formula	space group	system	measured	functional	result
MgHg3Te4	Amm2	on the lattice of CdHg3Te4	-	PET-OMat-S (machine-learned potential)	lowest optical phonon frequency at Γ (imaginary shown as negative) 18.67 cm⁻¹
zinc telluride	-	+1.6% uniaxial strain along [111]	-	DFT (PBEsol)	lowest optical phonon frequency at Γ (imaginary shown as negative) 176.8 cm⁻¹
3R-indium monoselenide	-	-	thermal conductivity 0.76 W/(m K) (along c, 295 K, time-domain thermoreflectance), thermal conductivity 8.5 W/(m K) (in the basal plane, 295 K, beam-offset time-domain thermoreflectance), thermal conductivity 0.76 W/(m K) (γ, along c)	rev-vdW-DF2	lowest optical phonon frequency at Γ (imaginary shown as negative) 37.14 cm⁻¹; average lattice thermal conductivity at room temperature 6.685 W/m·K; phonon thermal conductivity κph in the plane normal to c at room temperature 9.322 W/m·K; κL along the c axis at room temperature 1.411 W/m·K; average lattice thermal conductivity of the isotopically pure crystal at room temperature 6.807 W/m·K
HfRhP	P-62m	-	-	DFT (PBEsol)	lowest optical phonon frequency at Γ (imaginary shown as negative) 93.35 cm⁻¹
CdZnS2	Pmn2_1	-	-	DFT (PBEsol)	lowest optical phonon frequency at Γ (imaginary shown as negative) 44.03 cm⁻¹; average lattice thermal conductivity at room temperature 9.914 W/m·K; average lattice thermal conductivity of the isotopically pure crystal at room temperature 10.40 W/m·K
Cu2SnS3	Imm2	-1% biaxial strain in the (001) plane	-	MACE-MPA-0 (machine-learned potential)	lowest optical phonon frequency at Γ (imaginary shown as negative) 68.31 cm⁻¹
Mo2SSeTe2	R3m	-	-	rVV10	lowest optical phonon frequency at Γ (imaginary shown as negative) 25.54 cm⁻¹
GaAl2BN4	I-42m	-	-	DFT (PBEsol)	lowest optical phonon frequency at Γ (imaginary shown as negative) 263.7 cm⁻¹; orientationally averaged electronic relative permittivity εr,∞ 5.222; average lattice thermal conductivity at room temperature 75.56 W/m·K; phonon thermal conductivity κph in the plane normal to c at room temperature 79.78 W/m·K; average lattice thermal conductivity of the isotopically pure crystal at room temperature 78.66 W/m·K; long-wavelength index of refraction (isotropic average) 2.285
Zr6NiGa2	P-62m	at 6 GPa	-	r2SCAN meta-GGA	lowest optical phonon frequency at Γ (imaginary shown as negative) 111.0 cm⁻¹
KNa4CuO2Se	P4/mmm	+3% uniaxial strain along [001]	-	N12	lowest optical phonon frequency at Γ (imaginary shown as negative) -122.2 cm⁻¹; orientationally averaged electronic relative permittivity εr,∞ 3.505; long-wavelength index of refraction (isotropic average) 1.872
Ni4NbV3	I4/mmm	-	-	HSE06 hybrid DFT	lowest optical phonon frequency at Γ (imaginary shown as negative) 53.70 cm⁻¹
CaLaAgSeTe2	Cmcm	on the lattice of SrLaAgSeTe2	-	DFT (PBEsol)	lowest optical phonon frequency at Γ (imaginary shown as negative) 38.58 cm⁻¹
Ti3Pt2Al	P4/mmm	-	-	PET-OMat-S (machine-learned potential)	lowest optical phonon frequency at Γ (imaginary shown as negative) 63.15 cm⁻¹
Mg3TiAg4	P4/mmm	-	-	DFT (PBEsol)	lowest optical phonon frequency at Γ (imaginary shown as negative) 52.35 cm⁻¹; phonon-limited in-plane resistivity ρab at room temperature 21.57 micro-ohm cm; 300 K lattice-scattering resistivity along c 16.59 micro-ohm cm; EPC constant λ 0.261; electronic mean free path ℓ at room temperature 7.584 nm
δ-tungsten carbide	-	+2.4% uniaxial strain along [0001]	-	optPBE-vdW	lowest optical phonon frequency at Γ (imaginary shown as negative) 505.5 cm⁻¹
AlB2N3	Cmc2_1	+1% biaxial strain in the (001) plane	-	DFT (PBEsol)	lowest optical phonon frequency at Γ (imaginary shown as negative) 208.0 cm⁻¹; average lattice thermal conductivity at room temperature 104.9 W/m·K; average lattice thermal conductivity of the isotopically pure crystal at room temperature 109.2 W/m·K
NiNO2F6	Cmmm	at 1.5 GPa	-	r²SCAN+D3(BJ)	lowest optical phonon frequency at Γ (imaginary shown as negative) 26.36 cm⁻¹
Sr2MgAg	R3m	-	-	DFT (PBEsol)	lowest optical phonon frequency at Γ (imaginary shown as negative) 68.33 cm⁻¹; phonon-limited in-plane resistivity ρab at room temperature 18.75 micro-ohm cm; 300 K lattice-scattering resistivity along c 23.81 micro-ohm cm; EPC constant λ 0.282; electronic mean free path ℓ at room temperature 9.090 nm
BaPb2Te3	P-3m1	-	-	HSE06 hybrid DFT	lowest optical phonon frequency at Γ (imaginary shown as negative) 31.28 cm⁻¹
Hf6PtAl2	P-62m	at 8 GPa	-	PET-MAD-S 1.6 (machine-learned potential)	lowest optical phonon frequency at Γ (imaginary shown as negative) 86.27 cm⁻¹
CN	Pnnm	+1% uniaxial strain along [010], other dimensions held	-	HSE06 hybrid DFT	lowest optical phonon frequency at Γ (imaginary shown as negative) 299.4 cm⁻¹
Cd2ScPd2	C2/m	-	-	HSE12	lowest optical phonon frequency at Γ (imaginary shown as negative) 66.50 cm⁻¹
Ba2PtAu	Amm2	-	-	HSE06 hybrid DFT	lowest optical phonon frequency at Γ (imaginary shown as negative) 48.92 cm⁻¹
Ti4ZrC4	I4/m	-	-	r2SCAN meta-GGA	lowest optical phonon frequency at Γ (imaginary shown as negative) 184.9 cm⁻¹
RbLuS2	P6_3/mmc	-	-	PET-OMat-S (machine-learned potential)	lowest optical phonon frequency at Γ (imaginary shown as negative) 34.99 cm⁻¹
Nb2Ru	P-3m1	at 4 GPa	-	HSE06 hybrid DFT	lowest optical phonon frequency at Γ (imaginary shown as negative) 188.1 cm⁻¹
Mo2Ru3Ag3	Amm2	-	-	MACE-MPA-0 (machine-learned potential)	lowest optical phonon frequency at Γ (imaginary shown as negative) 31.02 cm⁻¹
FrYO2	P6_3/mmc	-	-	HSE03+SOC	lowest optical phonon frequency at Γ (imaginary shown as negative) 32.16 cm⁻¹
GaAl3AsSb3	R3m	+1.5% uniaxial strain along [1-100]	-	DFT (PBEsol)	lowest optical phonon frequency at Γ (imaginary shown as negative) 38.92 cm⁻¹
Ni4MgSb	C2/m	on the lattice of Ni4ZnSb	-	DFT (PBEsol)	lowest optical phonon frequency at Γ (imaginary shown as negative) 30.92 cm⁻¹
ZnAsS3	C2/m	-	-	rVV10	lowest optical phonon frequency at Γ (imaginary shown as negative) 31.85 cm⁻¹
RuO2	P42/mnm	-2.25% biaxial strain in the (001) plane	-	r2SCAN meta-GGA	lowest optical phonon frequency at Γ (imaginary shown as negative) 168.8 cm⁻¹